DFT results

NbWGe4 (space group P4/mmm) (on the lattice of VWGe4) was studied in GGA-PBEsol, where its density of states within about 0.2 eV of the Fermi energy equals 0.279 states/eV per atom, its Drude ħω_p (rms average over x, y and z) equals 4.030 eV, its basal-plane Drude plasma energy ħω_p equals 4.571 eV, its c-axis Drude plasma frequency equals 2.634 eV, its direction-averaged ρλ equals 18.73 10⁻¹⁶ Ω m² and its product of resistivity and electron mean free path in the ab plane equals 14.63 10⁻¹⁶ Ω m².
Be1 Mg1 (space group Pmma, no. 51) was studied in r2SCAN+D4 (remark: doubtful: it includes the strain energy of another functional's geometry), where its mixing energy relative to Be and Mg in the P63/mmc structure equals 329.8 meV per atom.
Within GGA-PBEsol, B2 VRu (remark: without LO-TO splitting) is found to have a highest optical phonon frequency at Γ of 91 cm⁻¹.
Cd4 Se3 Te1 (space group Cm, no. 8) was studied in PET-OMAD-S (machine-learned potential), where its atomic volume equals 29.6 A^3/atom.
platinum dialuminide (space group Fm-3m, no. 225) (at the lattice parameters of PtSn2) was studied in GGA-PBEsol, where its calculated energy band gap equals 0.00 eV.
As measured, unstrained Sn (I41/amd) has an electron–phonon coupling constant of 0.71 (point-contact (transport-like) lambda, free-electron model, point-contact spectroscopy). As measured, unstrained Sn (tetragonal, I41/amd) has a resistivity of 9.9 μΩ cm (single crystal, in the basal plane, 293 K) and a resistivity of 13.3 μΩ cm (along c, 298 K). Within GGA-PBEsol, beta-tin (biaxial ε_∥ = +1%, (001) plane) is found to have a phonon-induced electrical resistivity parallel to the basal plane at 300 K of 8.909 μΩ·cm, a phonon-limited resistivity along the c axis at 300 K of 13.32 μΩ·cm, an EPC constant λ of 0.773 and a mean free path of electrons at 300 K of 8.855 nm.
SiSn (space group P-6m2) was studied in GW (G0W0 from PBE), where its calculated energy band gap equals 0.51 eV.
CsCl-type IrAl was studied in r²SCAN, where its atomic volume equals 13.4 A^3/atom.
As1 Ga1 P1 Sc1 (space group P3m1, no. 156) was studied in GGA-PBEsol, where its elastic constant C33 equals 83.20 GPa, its elastic constant C44 equals 7.17 GPa, its polycrystalline Poisson's ratio ν (Hill average) equals 0.411, its polycrystalline longitudinal sound velocity equals 4.671 km/s, its transverse wave speed c_T in a polycrystalline solid equals 1.812 km/s and its Θ_D (elastic) equals 211.3 K.
Experiment gives unstrained AgInO2 (3-layer polytype, R-3m) a = 3.276, c = 18.875 Å (powder X-ray diffraction). Within GGA-PBEsol, delafossite silver indium oxide (biaxial ε_∥ = +0.5%, (0001) plane) is found to have a length of lattice vector a of 3.291 Å, a lattice parameter c of 18.78 Å, a density of 7.203 g cm⁻³, a mean nearest-neighbour (NN) spacing of 2.093 Å, a minimum first-shell coordination distance d_min of Ag of 2.065 Å and a largest Ag–ligand distance in the first coordination shell of 2.065 Å.
CsCl-type YAu was studied in PET-OMAD-S (machine-learned potential), where its shear modulus (VRH average) equals 34.43 GPa, its Hill Young's modulus E_H equals 91.50 GPa, its elastic constant C11 equals 129.0 GPa, its elastic constant C12 equals 69.13 GPa, its elastic constant C44 equals 37.78 GPa and its polycrystalline Poisson's ratio ν (Hill average) equals 0.329.
Within GGA-PBE, TaGa2 (space group P6/mmm) is found to have a density of states within about 0.2 eV of the Fermi energy of 0.530 states/eV per atom and an avg. Fermi velocity v_F of 4.324 10⁵ m/s.
As measured, CsF (Fm-3m) has a band gap of 9.9 eV. Within r²SCAN, B1 cesium fluoride is found to have a calculated energy band gap of 6.11 eV.
AlB2-type scandium diboride was studied in r²SCAN, where its density of states within about 0.2 eV of the Fermi energy equals 0.281 states/eV per atom, its avg. Fermi velocity v_F equals 6.307 10⁵ m/s, its Drude ħω_p (rms average over x, y and z) equals 5.566 eV, its basal-plane Drude plasma energy ħω_p equals 5.702 eV, its c-axis Drude plasma frequency equals 5.284 eV and its direction-averaged ρλ equals 10.62 10⁻¹⁶ Ω m².
cubic rhenium trioxide (biaxial ε_∥ = -2%, (111) plane) was studied in AM05, where its avg. Fermi velocity v_F equals 8.990 10⁵ m/s, its strain energy equals 10.53 meV per atom and its mean in-plane stress σ_∥ (positive = tensile) equals -6.356 GPa.
Within GGA-PBEsol, C1 Hf1 O1 Zr1 (space group P3m1, no. 156) is found to have a B_0 of 218 GPa.